DFT results

compound & symmetry & case & lab value & theory & calculated lowest direct bandgap [eV] \\
\hline
K2GaInO4 & P2/m & - & - & GW (G0W0 from HSE06) & 4.971 \\
monoclinic SnSi7 & Cm, No. 8 & (001) in-plane biaxial strain of +1.6%, no out-of-plane cell relaxation & - & evGW0@r²SCAN & 1.176 \\
Li2O & Fm-3m & +1% uniaxial strain along [001] & - & DD-RSH-CAM & 9.105 \\
rhombohedral Ge2SeTe & R3m, No. 160 & under uniaxial strain of +3% in the [1-100] direction, other dimensions fixed & - & HLE17 & 1.516 \\
rhombohedral InGaAs2 & R3m, No. 160 & - & Ga0.5In0.5As (alloy, F-43m): band gap 0.72 eV (polycrystal, 300 K, direct, n = 5e16 to 2.5e18 cm-3, photoconductivity) & HSE & 0.468 \\
Sc2InAlN4 & Cmmm & - & - & HSE & 2.070 \\
cubic LiTiRhPb & F-43m, No. 216 & in the LiZrRhPb lattice & - & HSE & 1.813 \\
rhombohedral MgGeN2 & R3m, No. 160 & - & MgGeN2 (Pna21): band gap 4.28 eV (film, optical transmittance) & rVV10 & 0.239 \\
rhombohedral La2ZnNiO6 & R-3, No. 148 & - & - & DD-r²SCANH & 2.727 \\
tetragonal Cd3Mg2SeTe4 & I-4m2, No. 119 & under an applied pressure of 2 GPa & - & HSE & 2.052 \\
hexagonal CsLuO2 & P63/mmc, No. 194 & - & - & mBJ & 3.622 \\
triclinic Na3LiH4Se4 & P1, No. 1 & - & - & EV93 & 3.361 \\